DFT results

## PtS4Zr in P2/m, -4.5% uniaxial strain along [010]
GW (G0W0@PBE) results
computed smallest direct gap: 1.253 eV

## BaMgSeTe in R3m
GW (G0W0@PBE) results
computed smallest direct gap: 2.671 eV

## AlBiO3 in R3c, on the lattice of BiRuO3
LAK results
remark: doubtful: it relaxed to a cell whose proportions differ from the given one's by over 8%
computed smallest direct gap: 3.595 eV

## I2KTl in P-3m1
GGA-PBE results
computed smallest direct gap: 2.913 eV

## AlGaIn2N4 in Pm, +1% biaxial strain in the (010) plane
GGA-PBE results
computed smallest direct gap: 0.677 eV

## BaO6PbZr2 in Pmm2, -3% biaxial strain in the (001) plane
HSE06@PBE results
computed smallest direct gap: 5.108 eV

## Ge2SeSnTe2 in P3m1
WC results
computed smallest direct gap: 0.330 eV

## ordered Cd0.5Zn0.5Cl2, 2D slab
PW91 results
computed smallest direct gap: 4.000 eV

## MoS3SeW in P3m1, +1.6% biaxial strain in the (0001) plane, other dimensions held
HSE06@PBE results
computed smallest direct gap: 1.154 eV

## BGaP2 in R3m, at 4.5 GPa
AM05 results
computed smallest direct gap: 1.300 eV

## zinc-blende GaN in F-43m
GLLB-SC results
computed smallest direct gap: 2.680 eV
lab value: band gap = 3.3 eV (zincblende, 0 K)

## LaSc3O6 in P3m1
HSE06 results
computed smallest direct gap: 5.227 eV

## ilmenite-type MnGeO3 in R-3
GGA-PBE results
computed smallest direct gap: 1.220 eV

## 10H-silicon carbide in P3m1, +3.6% uniaxial strain along [1-100], other dimensions held
HSE06@PBE results
computed smallest direct gap: 4.038 eV
lab value: unstrained SiC (3C, F-43m): smallest direct gap = 6.0 eV (298 K)

## wurtzite AlN in P63mc, +0.8% biaxial strain in the (10-10) plane
GW (G0W0@PBE) results
computed smallest direct gap: 6.023 eV
lab value: unstrained AlN (2H, P63mc): band gap = 6.2 eV (300 K)

## hexagonal zinc indium sulfide in P6_3mc, -2% uniaxial strain along [1-100]
HSE06+D3(BJ)-ATM results
computed smallest direct gap: 0.965 eV
lab value: unstrained ZnIn2S4 (hexagonal, P63mc): band gap = 2.4 eV (powder, UV-vis diffuse reflectance)

## PbAl2ZrO6 in Imm2
GLLB-SC results
computed smallest direct gap: 4.926 eV

## ilmenite-type ZnTiO3 in R-3
GGA-PBEsol results
computed smallest direct gap: 3.053 eV
lab value: band gap = 3.1 eV

## CSi9 in Cm, -3.6% uniaxial strain along [001]
r²SCAN results
remark: doubtful: the gap is so narrow that the bands may be crossed or inverted
computed smallest direct gap: 0.243 eV

## hexagonal lanthanum oxide in P-3m1, -1% uniaxial strain along [0001]
GGA-PBE results
computed smallest direct gap: 3.978 eV
lab value: La2O3 (C-form, Ia-3): optical gap = 5.6 eV (film, onset of strong absorption, UV absorption edge)

## AlGa2O6Sc in R3
HSE06 results
computed smallest direct gap: 5.194 eV

## MgCdHF3 in Cmcm, at 12 GPa
GW (G0W0@PBE) results
computed smallest direct gap: 8.447 eV

## GeS (germanium monosulfide), 2D slab, -0.75% biaxial strain in its plane
HSE06@PBE results
computed smallest direct gap: 2.581 eV

## AuKTe5 in Ibam
HSE06@PBE results
computed smallest direct gap: 0.971 eV

## AgGaS2 in I-42d, on the lattice of AgGaSe2
HSE06@PBE results
computed smallest direct gap: 1.692 eV
lab value: unstrained AgGaS2 (chalcopyrite, I-42d): band gap = 2.64 eV

## AgLiS in Cmcm, +2% biaxial strain in the (010) plane, other dimensions held
HSE06@PBE results
computed smallest direct gap: 3.124 eV

## CdTe (cadmium telluride), -0.5% biaxial strain in the (110) plane
B3LYP results
computed smallest direct gap: 1.902 eV
lab value: unstrained CdTe (zincblende, F-43m): band gap = 1.56 eV (300 K)

## SiO2 in P3121, at 5 GPa
rev-vdW-DF2 results
computed smallest direct gap: 6.079 eV
lab value: SiO2 (P42/mnm) at ambient pressure: optical gap = 8.75 eV (single crystal, 290 K, optical absorption threshold)

## Mo3S7SeW in P3m1, -1% biaxial strain in the (0001) plane
HSE06@PBE results
computed smallest direct gap: 1.978 eV

## ordered Ge0.5Si2.5N4 in Pm, +2% biaxial strain in the (001) plane, other dimensions held
HSE06@PBE results
computed smallest direct gap: 5.479 eV

## InN2Y in R-3m
GW (G0W0@PBE) results
computed smallest direct gap: 2.597 eV

## KLaO4Zr in P4/nmm, on the lattice of KLaTiO4
GGA-PBEsol results
computed smallest direct gap: 3.352 eV